Calculated properties

compound, symmetry, case, experiment, theory, remark, result
alpha-quartz GeO2, P3221, -, bulk modulus = 30.5 GPa (quartz), DFT (PBEsol), -, incompressibility 38 GPa
HfSi5N8, I-4, +1.6% uniaxial strain along [001], -, GFN1-xTB (tight binding), -, computed smallest direct gap 2.058 eV
MnFe2Ni9 intermetallic, Cmmm, +3% biaxial strain in the (100) plane, -, DFT (PBEsol), -, a 4.858 angstrom; b-axis length 15.28 angstrom; unit-cell edge length c 3.602 angstrom; density 8.630 g/cm3; average nearest-neighbor distance 2.423 angstrom; min. Ni–1NN distance 2.411 angstrom
SrPbAsBr, Pmm2, -, -, PBE+D3, -, ΔE_f -0.88 eV/atom
YV2Fe5Co5 intermetallic, Imm2, -, -, DFT (PBE), -, maximum spin magnetic moment on a single atom 2.010 μB
Fe7Co, Im-3m, -2% uniaxial strain along [110], -, MEAM (force field), -, E_strained − E_unstrained 3.190 meV atom⁻¹; uniaxial stress σ (positive in tension) -4.267 GPa
Ge2HfN4, Pm, -, -, DFT (PBEsol), -, computed E_gap 1.46 eV
VPtNi intermetallic, Pmmm, +3% biaxial strain in the (001) plane, -, DFT (PBEsol), -, volume 13.2 Å3/atom
In2NSb, P-4m2, -, -, PET-OMAD-S (machine-learned potential), -, volume 23.6 Å3/atom
HfZrTiSe6, -, "sheet, +0.75% biaxial strain in its plane", -, DFT (PBEsol), doubtful: the gap is so narrow that the bands may be crossed or inverted, computed smallest direct gap 0.560 eV
Sc4AlN5 (scandium aluminum nitride), Immm, -, -, r²SCAN+rVV10, -, computed smallest direct gap 1.159 eV
γ-TaNO, -, +1.6% uniaxial strain along [100], -, RPBE, doubtful, electron effective mass m* 0.81 mₑ
Na4SiCO6, C2, -, -, MACE-MPA-0 (machine-learned potential), without LO-TO splitting, ω_max(Γ) 1353 cm⁻¹
Ba2CoCuO6, P-3m1, -1.5% uniaxial strain along [0001], -, DFT (PBEsol), -, a 5.637 angstrom; unit-cell edge length c 4.739 angstrom; density 6.280 g/cm3; average nearest-neighbor distance 2.061 angstrom; min. Co–1NN distance 1.864 angstrom; longest Co–neighbour distance in the first coordination sphere 1.864 angstrom
magnesium tin nitride, P3m1, at 5 GPa, "MgSnN2 (alloy, Fm-3m) at ambient pressure: band gap = 2.3 eV", DFT (PBE), -, computed E_gap 0.00 eV
YFeGe3 (yttrium iron germanide), Cmmm, -, -, DFT (PBE), -, a 4.170 angstrom; b-axis length 21.55 angstrom; unit-cell edge length c 4.139 angstrom